Q: What does HSE06@PBE give for CaCN2 (R-3m) (+4.5% uniaxial strain along [0001], other dimensions held)?
A: The theoretical direct gap E_g,dir is 5.468 eV.

Q: What does GGA-PBEsol give for ordered In0.5Ga0.5N (P-4m2) (-2% (110) biaxial strain)?
A: The theoretical direct gap E_g,dir is 0.319 eV.
As measured, In0.5Ga0.5N (alloy, wurtzite, P63mc) has a band gap of 1.75 eV (film, 295 K, optical absorption).